DFT results

HSEsol run on alpha-nickel monosulfide finished: calculated smallest direct gap = 2.33 eV
r2SCAN+D3 run on CsCl-type LaAg (Pm-3m) finished: bulk elastic modulus = 58 GPa; vs experiment: bulk modulus = 48.9 GPa (270 K, from measured elastic constants)
HSE06 run on iron(II) pyroborate (P-1) finished: local spin moment on Fe = 3.43 μ_B
vdW-DF2 run on CrB-type PdZr finished: ΔH_f = -0.6 eV/atom; vs experiment: PdZr (Cm): formation enthalpy = -122.6 kJ/mol (high-temperature mixing calorimetry at 1400 K)
vdW-DF3-opt2 run on monoclinic germanium monophosphide (C2/m) finished: cell length a = 14.933 Å, unit-cell parameter b = 3.678 Å, unit-cell edge length c = 9.147 Å, unit-cell angle β = 99.28 deg; vs experiment: a = 15.195, b = 3.634, c = 9.194 Å (single crystal, single-crystal X-ray diffraction, on the paper's own axes)
optB86b-vdW run on Fe4O5 (Cmcm) finished: cell length a = 2.804 Å, unit-cell parameter b = 9.879 Å, unit-cell edge length c = 12.582 Å; vs experiment: a = 2.891, b = 9.802, c = 12.58 Å (orthorhombic, N=3 member, X-ray diffraction, on the paper's own axes)
AM05 run on spinel cadmium iron oxide finished: volume per atom = 12 Å3/atom
rVV10 run on fluorite thorium oxide finished: cell length a = 5.659 Å; vs experiment: a = 5.59 Å (cubic)
revTPSS run on AlTi₂C MAX phase (remark: without LO-TO splitting) finished: top zone-centre optical mode = 662 cm^-1
revPBE+D3 run on NiLa₃ (Pnma) finished: cell length a = 6.994 Å, unit-cell parameter b = 9.972 Å, unit-cell edge length c = 6.428 Å
optB86b-vdW run on strontium dinitrate (Pa-3) finished: elastic constant C33 = 47.7 GPa, elastic constant C44 = 19.9 GPa, elastic constant C66 = 19.9 GPa; vs experiment: C44 = 15.9 GPa (cubic, single crystal, 293 K)
AM05 run on Ga4SnSe7 (Pc) finished: volume per atom = 27 Å3/atom; vs experiment: volume = 26.25 Å³/atom (293 K, diffraction)
revTPSS run on Ni3P (I-4) finished: local spin moment on Ni = 0.00 μ_B
r²SCAN run on sanmartinite (zinc tungsten oxide) finished: elastic constant C33 = 301 GPa, elastic constant C44 = 66.9 GPa, elastic constant C66 = 26.0 GPa
SCAN run on metallic lithium (Im-3m) finished: cell length a = 3.469 Å; vs experiment: a = 3.508 Å (293 K)
PBE0 run on CsCl-type CdTm (Pm-3m) finished: elastic constant C33 = 88.4 GPa, elastic constant C44 = 56.0 GPa, elastic constant C66 = 56.0 GPa
optB86b-vdW run on BiTeI (P3m1) finished: ΔH_f = -0.4 eV/atom; vs experiment: formation enthalpy = -82.58 kJ/mol (298 K, EMF data of Aliev and Babanly 2008)
revPBE run on HgBaS₂ (Pmc2₁) finished: calculated E_gap = 1.3 eV
PBEsol, harmonic, on the crystal relaxed again in that run on tetragonal AGS (remark: without LO-TO splitting) finished: top zone-centre optical mode = 351 cm^-1; vs experiment: highest zone-centre phonon = 368.3 cm⁻¹ (E(TO) mode)
AM05 run on huntite-type gadolinium ferroborate finished: local spin moment on Gd = 6.81 μ_B, local spin moment on Fe = 3.74 μ_B
LAK run on spinel nickel(II) chromite (Fd-3m) finished: bulk elastic modulus = 189 GPa; vs experiment: NiCr2O4 (I41/amd): bulk modulus = 183 GPa (powder, 300 K, synchrotron XRD in helium-loaded diamond-anvil cell)
r2SCAN+D3 run on wurtzite cadmium(II) selenide (P6₃mc) finished: cell length a = 4.317 Å, unit-cell edge length c = 7.041 Å; vs experiment: a = 4.3, c = 7.02 Å (hexagonal, single crystal)
G₀W₀@r2SCAN run on pentasilver orthoperiodate (R-3c), on the r2SCAN structure finished: calculated E_gap = 1.1 eV; vs experiment: band gap = 1.4 eV (optical)
HSE06 run on inverse spinel cobalt ferrite (Imma) finished: total magnetic moment per atom = 0.4 μB per atom; vs experiment: CoFe2O4 (spinel, Fd-3m): saturation moment per atom = 0.529 μB
r2SCAN+D4 run on Sn₂Co₃S₂ (R-3m) finished: total magnetic moment per atom = 0.1 μB per atom; vs experiment: saturation moment per atom = 0.12 μB (shandite, single crystal, 5 K, VSM hysteresis loop with fit)
vdW-DF3-opt2 run on scheelite hafnium germanate finished: volume per atom = 10 Å3/atom; vs experiment: volume = 10.34 Å³/atom (diffraction)
optB88-vdW run on cubic calcium titanium oxide (Pm-3m) finished: volume per atom = 12 Å3/atom; vs experiment: CaTiO3 (Pnma): volume = 11.17 Å³/atom (diffraction)
rev-vdW-DF2 run on caustic potash (P2₁/c) finished: cell length a = 5.634 Å, unit-cell parameter b = 3.943 Å, unit-cell edge length c = 7.886 Å, unit-cell angle β = 110.85 deg; vs experiment: a = 5.947 Å (77 K, neutron powder diffraction, on the paper's own axes)
HSE06 run on Pd2Si (P-62m) finished: ΔH_f = -0.8 eV/atom; vs experiment: formation enthalpy = -240 kJ/mol, or -0.828 eV/atom (298 K)
r2SCAN+rVV10 run on corundum-type Mg4Ta2O9 (P-3c1) finished: cell length a = 5.143 Å, unit-cell edge length c = 13.985 Å; vs experiment: a = 5.161, c = 14.043 Å
r²SCAN run on LaSbS₂Br₂ (P2₁/c) finished: cohesive energy = 4.03 eV/atom
AM05 run on cadmium silicon diphosphide (I-42d) finished: ΔH_f = -0.2 eV/atom; vs experiment: formation enthalpy = -108.8 kJ/mol, or -0.2819 eV/atom